Calculated properties

| Compound | Space group | Functional | Remark | Result | experimental value |
|---|---|---|---|---|---|
| AsNaS$_{2}$ | #14 | r²SCAN | - | electronic band gap at the r2SCAN level without SOC 1.55 eV | band gap 2.23 eV |
| Cs$_{3}$NdO$_{6}$Sb$_{2}$ | #164 | r²SCAN | - | hole eff. mass (ab plane) 1.1 m_e; m*$_{h}$,∥c 1.9 m_e | - |
| CaY$_{2}$ | #139 | r²SCAN | - | energy width ΔE of the hyperbolic window 0.00 eV; ⟨ε$_{2}$^inter⟩ (800–2500 nm) 32 | - |
| painite (Al$_{9}$BCaO$_{18}$Zr) | - | r²SCAN | - | energy spacing of the two uppermost valence bands 0.00 eV | - |
| AgBiS$_{4}$Zr | #74 | r²SCAN | - | EFG V$_{zz}$ (Zr) -3.93 ×10²¹ V/m²; asymmetry parameter of the electric field gradient at Zr 0.20; magnitude of C$_{Q}$(Zr) 16.7 MHz; position of the highest-frequency peak in the zirconium NQR spectrum 4.98 MHz | - |
| Sc3Pd2Au3 | P-62m | r²SCAN | - | volume-normalized absorption cross section of a small nanosphere in water (400–700 nm) 20 μm²/μm³; volume-normalized absorption cross section of a small nanosphere in water (700–1350 nm) 6.0 μm²/μm³ | - |
| Au$_{7}$Ba$_{2}$Sn | #115 | r²SCAN | - | average QTAIM atomic volume of Ba 26.0 Å^3; average QTAIM atomic volume of Au 24.6 Å^3; average QTAIM atomic volume of Sn 23.2 Å^3 | - |
| GeP | #160 | r2SCAN+rVV10 | - | reflectance at 450 nm 41 %; reflectance at 550 nm 37 %; reflectance at 633 nm 35 %; reflectance at 650 nm 34 % | - |
| Ge$_{3}$Ni$_{4}$Te | #25 | r²SCAN | - | imaginary part of the dielectric constant due to interband transitions at 3 eV 11; imaginary part of the dielectric constant due to interband transitions at 5 eV 8.6 | - |
| BaNbO$_{6}$Pa | #163 | r²SCAN | - | mean atomic volume 17.1 A^3/atom | - |
| Ag$_{6}$Au$_{5}$Cu | #71 | r²SCAN | - | average Bader charge of Cu 0.27 e; average Bader charge of Ag 0.18 e; average Bader charge of Au -0.27 e | - |
| Rb3Dy3HfSe8 | R-3m | r2SCAN+rVV10 shifted to the HSE06 gap | 4f levels left out | calculated E$_{onset}$ − E$_{g}$ 0.41 eV; optical absorption edge at 10 μm⁻¹ (direct transitions only) 3.29 eV; direct optical absorption coefficient α at λ = 589 nm 0.00 per μm; photovoltaic efficiency limit of a 0.5 μm film from direct optical transitions 8.7 % | - |